1. (001) calcium chromite surface [Pnma], O termination above CaO, from the bulk band edges: DFT-HSE06 ionization potential (IP) 6.42 eV
2. (100) MoSi2O6 surface [C2/c], 2 O termination above Si, from the bulk band edges: r2SCAN+U ionization potential (IP) 6.21 eV
3. (001) praseodymium metaphosphate surface [C222_1], a half-occupied layer of O termination above O and PO3, from the bulk band edges: DFT-HSE06 (remark: 4f levels left out) ionization potential (IP) 8.70 eV
4. (10-1) Ba2Mg2P3 surface [C2/m], Mg termination above BaP, from the bulk band edges: DFT-HSE06 ionization potential (IP) 3.13 eV
5. (10-1) SrCa5O6 surface [C2/m], SrCa5O6 termination above SrCa5O6, from the bulk band edges: DFT-HSE06 ionization potential (IP) 4.87 eV
6. (01-15) AgSn2TeS3 surface [R-3m], a half-occupied layer of Sn termination above 2 S, from the bulk band edges: DFT-HSE06 ionization potential (IP) 5.67 eV
7. (10-110) TlNdTe2 surface [R-3m], Te termination above TlNd, from the bulk band edges: r2SCAN+rVV10 (remark: 4f levels left out) ionization potential (IP) 4.27 eV
8. Ga(IO3)3 [P63], (10-10) surface, ending in O over O, I and O, from the bulk band edges: DFT-r2SCAN ionization potential (IP) 8.57 eV
9. (001) Mg2Co3O8 surface [P-1], Mg termination above 4 O, from the bulk band edges: r2SCAN+U ionization potential (IP) 6.92 eV
10. (011) sodium triniobate surface [Ibam], O termination above O, from the bulk band edges: DFT-r2SCAN ionization potential (IP) 8.30 eV
11. (10-11) cesium lead carbonate fluoride surface [P-6m2], 2 O termination above C, from the bulk band edges: DFT-r2SCAN ionization potential (IP) 5.58 eV
12. CaZn2P2 [P-3m1], (10-12) surface, ending in P over Zn, from the bulk band edges: DFT-HSE06 ionization potential (IP) 4.74 eV [experimental value: CaZn2P2 (P-3m1): ionisation energy 5 eV (powder, photoelectron yield spectroscopy)]
13. beta-PbO [Pbcm], (100) surface, ending in Pb over O, from the bulk band edges: r2SCAN+rVV10 ionization potential (IP) 4.98 eV
14. BaSr2TiO5 [Immm], (001) surface, ending in Sr over 2 O, from the bulk band edges: DFT-r2SCAN ionization potential (IP) 2.13 eV
15. Zn2GeSiP4 [I-4], (101) surface, ending in P over Zn, from the bulk band edges: DFT-r2SCAN ionization potential (IP) 5.75 eV
16. (0001) MnTi4(PO4)6 surface [R-3], Ti termination above 3 O, from the bulk band edges: r2SCAN+U ionization potential (IP) 8.29 eV
17. (110) trirutile zinc tantalate surface, 2 O termination above O, from the bulk band edges: DFT-r2SCAN ionization potential (IP) 7.64 eV
18. (100) PdTe2O5 surface [C2/c], Te termination above 2 O, from the bulk band edges: r2SCAN+rVV10 ionization potential (IP) 4.82 eV
19. (01-12) CoSnF6 surface [R-3], a half-occupied layer of F termination above 2 F and CoSn, from the bulk band edges: r2SCAN+U ionization potential (IP) 8.66 eV
20. (010) Ca2ScWO6 surface [P2_1/c], O termination above O and Ca, from the bulk band edges: DFT-HSE06 ionization potential (IP) 4.06 eV
21. RbScO2 [R-3m], (0001) surface, ending in half a plane of Rb over O, from the bulk band edges: DFT-HSE06 (remark: The ionisation energy lies outside the usual range, so it may be wrong) ionization potential (IP) 1.79 eV
22. (001) In2Nb3F9 surface [C2/m], 2 In termination above 5 F, from the bulk band edges: DFT-r2SCAN ionization potential (IP) 4.21 eV
23. (001) RuIn3 surface [P4_2/mnm], a half-occupied layer of In termination above RuIn, from the bulk band edges: DFT-r2SCAN ionization potential (IP) 4.40 eV
24. (001) monazite-type yttrium phosphate surface, a half-occupied layer of O termination above Y, from the bulk band edges: DFT-r2SCAN ionization potential (IP) 7.91 eV